Calculated properties

According to PBE, GaAl2N3 in No. 6 (+1% uniaxial strain parallel to [010]) has a unit-cell parameter a of 5.426 Å, a cell parameter along the b axis of 3.180 Å, a length of lattice vector c of 7.698 Å, a crystallographic density D_x of 4.143 g/cc, an average nearest-neighbour interatomic distance of 1.914 Å and a shortest N nearest-neighbour distance of 1.899 Å.
According to PBEsol, δ′-NbN in P63/mmc (+2% biaxial strain in the (0001) plane) has a density of states within about 0.2 eV of the Fermi energy of 0.239 states/eV per atom, a ⟨v_F⟩ of 4.772 10⁵ m/s, an E_strained − E_unstrained of 18.31 meV atom⁻¹ and a mean biaxial stress (tension positive) of 13.73 GPa.
According to PET-OMat-S (machine-learned potential), Ge2Sb2Te5 in No. 8 (-2.4% uniaxial strain parallel to [001]) has an average volume per atom of 31.8 Å^3/atom.
According to SevenNet-l3i5 (machine-learned potential), FePtNi6 in No. 123 (-0.5% biaxial strain parallel to (110)) has an average volume per atom of 11.4 Å^3/atom.
In experiments on unstrained Ti2Ga (P63/mmc), the volume is 16.15 Å³/atom (diffraction). At the PET-OMat-S (machine-learned potential) level, Ti2Ga in P63/mmc (-1% uniaxial strain along [11-20]) shows an average volume per atom of 16.1 Å^3/atom.
According to PBEsol, Sc2AlN3 in No. 15 has a unit-cell parameter a of 5.309 Å, a cell parameter along the b axis of 9.282 Å, a length of lattice vector c of 5.316 Å, a crystallographic density D_x of 4.257 g/cc, an average nearest-neighbour interatomic distance of 2.125 Å and a conventional unit cell angle β of 108.8 deg.
In experiments on RuAs2 (Pnnm), a = 5.428, b = 6.183, c = 2.969 Å (diffraction, on the paper's own axes). In experiments on unstrained RuAs2 (loellingite, Pnnm), the density is 8.364 g/cm³ (298 K). At the PBEsol level, marcasite-type RuAs2 (+1.5% uniaxial strain parallel to [010]) shows a unit-cell parameter a of 5.404 Å, a cell parameter along the b axis of 6.262 Å, a length of lattice vector c of 2.966 Å, a crystallographic density D_x of 8.303 g/cc, an average nearest-neighbour interatomic distance of 2.457 Å and a shortest Ru nearest-neighbour distance of 2.457 Å.
At the PBE level, Na2AgAl3O6 in C2/c shows a theoretical bandgap of 2.14 eV.
At the PBE+U level, Fe2Mn2O7 in No. 43 shows an average volume per atom of 13.1 Å^3/atom.
At the PET-OMat-S (machine-learned potential) level, Ge3Sn in No. 186 (remark: without LO-TO splitting) shows a maximum zone-center phonon frequency (no LO-TO splitting) of 252 cm⁻¹.
At the PBE level, TiSi3O8 in C2/m (+0.75% biaxial strain in the (010) plane) shows a unit-cell parameter a of 8.705 Å, a cell parameter along the b axis of 5.531 Å, a length of lattice vector c of 4.376 Å, a crystallographic density D_x of 4.101 g/cc, an average nearest-neighbour interatomic distance of 1.797 Å and a shortest Ti nearest-neighbour distance of 1.919 Å.
Experiment gives unstrained La2O3 (P-3m1) a highest zone-centre phonon of 408 cm⁻¹ (single crystal, Raman spectroscopy). According to PBE+D3(BJ), A-La2O3 (-3% biaxial strain parallel to (0001)) (remark: without LO-TO splitting) has a maximum zone-center phonon frequency (no LO-TO splitting) of 446 cm⁻¹.
According to PBE+U, Ba4MnNbO8 in No. 65 has a ΔH_f of -3.02 eV atom⁻¹.
At the optB88-vdW level, Mg4STe3 in No. 115 (+0.75% biaxial strain parallel to (001)) shows an average volume per atom of 31.3 Å^3/atom.
At the r2SCAN level, AgO in No. 131 ((001) in-plane biaxial strain of +1.5%, no out-of-plane cell relaxation) shows a minimum optical phonon frequency ω_min at the Γ point (imaginary modes negative) of 118.3 cm⁻¹.
At the optB88-vdW level, Pt3S2Se4 in No. 12 (remark: doubtful: it relaxed to a cell whose proportions differ from the given one's by over 8%; without LO-TO splitting) shows a maximum zone-center phonon frequency (no LO-TO splitting) of 307 cm⁻¹.
At the HSE06@PBE level, Ag2HBr in No. 129 shows a theoretical bandgap of 1.95 eV.
At the PBE level, Cu2FBr in No. 59 shows a crystallographic density D_x of 5.989 g/cc, an average nearest-neighbour interatomic distance of 2.332 Å, a unit-cell parameter a of 3.664 Å, a cell parameter along the b axis of 5.060 Å, a length of lattice vector c of 6.761 Å and a ⟨d⟩ from the Cu site to its 7 NNs of 2.546 Å.
According to PBEsol, Au6CdZrSe6 in No. 146 has a m_e* of 0.20 m0.
According to r2SCAN+D3(BJ)-ATM, BaTiS3 in No. 194 (remark: doubtful: it includes the strain energy of another functional's geometry) has a ΔH_f of -2.02 eV atom⁻¹.
According to MS2, TaRuCu2 in P4/mmm has an average volume per atom of 13.4 Å^3/atom.
According to r2SCAN, Al3P2As in P3m1 has a m_h* (harmonic average over directions) of 0.335 m0.
According to HSE06, Ruddlesden-Popper Sr2TiO4 in I4/mmm (at 8 GPa) has a theoretical direct gap E_g,dir of 3.660 eV.
According to LDA, Ge2C3 in No. 160 has a density of states within about 0.2 eV of the Fermi energy of 0.124 states/eV per atom.